{"compound": "Cd2Sn2As2BiSb", "space_group": "C2", "system": "at 2 GPa", "method": "GGA-PBEsol", "remark": "without LO-TO splitting", "maximum zone-center phonon frequency (no LO-TO splitting) [cm⁻¹]": 213}
{"compound": "Sc2NiPd", "space_group": "P4/mmm", "method": "r2SCAN+SOC", "remark": "doubtful", "near-Fermi-level density of states (DOS, window half-width ≈ 0.2 eV) [states/eV per atom]": 0.573}
{"compound": "SnGeO4", "space_group": "P21/c", "method": "rigid-ion Morse (force field)", "ω_max(Γ) of the simulation cell [cm⁻¹]": 858.3, "mixing energy relative to SnO2 and GeO2 in the Pa-3 structure [meV/atom]": -30.59}
{"compound": "orthorhombic lanthanum tantalate", "system": "under uniaxial strain of +2% in the [010] direction, other dimensions fixed", "measured": "unstrained LaTaO4 (monoclinic P21/c): electronic permittivity = 4.63 (ceramic, 300 K, infrared reflectivity fit)", "method": "r2SCAN meta-GGA", "minimum optical phonon frequency ω_min at the Γ point (imaginary modes negative) [cm⁻¹]": 54.53, "mean electronic dielectric constant ε∞": 4.660, "directionally averaged long-wavelength refractive index": 2.159}
{"compound": "Sc3Sb2Se", "space_group": "Immm", "method": "r2SCAN-L", "formation energy from the elements [eV/atom]": -1.3}
{"compound": "Mg5S4Se", "space_group": "R3m", "method": "revPBE0", "calculated minimum direct energy gap [eV]": 4.468}
{"compound": "V10InGa", "space_group": "C2/m", "system": "(100) in-plane biaxial strain of -1%", "method": "r2SCAN meta-GGA", "remark": "without LO-TO splitting", "maximum zone-center phonon frequency (no LO-TO splitting) [cm⁻¹]": 334}
{"compound": "As2SSe2", "space_group": "R-3m", "method": "HSE06+D3", "calculated minimum direct energy gap [eV]": 0.957}
{"compound": "Ga2AlAsBi2", "space_group": "P3m1", "method": "r2SCAN meta-GGA", "volume [Å3/atom]": 29}
{"compound": "Sr2BiNbO6", "space_group": "R-3", "method": "r2SCAN meta-GGA", "calculated bandgap energy [eV]": 2.3}
{"compound": "BaB2GeO6", "space_group": "R-3", "system": "ε_[0001] = -0.75%, uniaxial", "method": "TM", "calculated minimum direct energy gap [eV]": 4.675}
{"compound": "Rb2CaMgAs2", "space_group": "P-4m2", "method": "N12", "elastic stiffness c33 [GPa]": 30.24, "elastic stiffness c44 [GPa]": 10.71, "Poisson's ratio (Hill)": 0.233, "vL (polycrystal) [km/s]": 3.484, "vt (polycrystal) [km/s]": 2.057, "elastic-constant Debye temperature TD [K]": 216.1}
{"compound": "Ca4ZnCd3Si4", "space_group": "Imm2", "method": "vdW-DF-C09", "near-Fermi-level density of states (DOS, window half-width ≈ 0.4 eV) [states/eV per atom]": 0.229}
{"compound": "Co2Pt8ZnCd", "space_group": "I4/mmm", "method": "GGA-PBEsol", "net magnetization [μB/atom]": 0.4}
{"compound": "CoGeN2", "space_group": "P63/mmc", "method": "GGA-PBEsol", "elastic stiffness c33 [GPa]": 507.9, "elastic stiffness c44 [GPa]": 99.18, "Poisson's ratio (Hill)": 0.323, "vL (polycrystal) [km/s]": 6.963, "vt (polycrystal) [km/s]": 3.560, "elastic-constant Debye temperature TD [K]": 550.3}
{"compound": "Sc2SbAsSe6", "space_group": "Pm", "method": "GGA-PBEsol", "electron effective mass m* [m₀]": 0.81}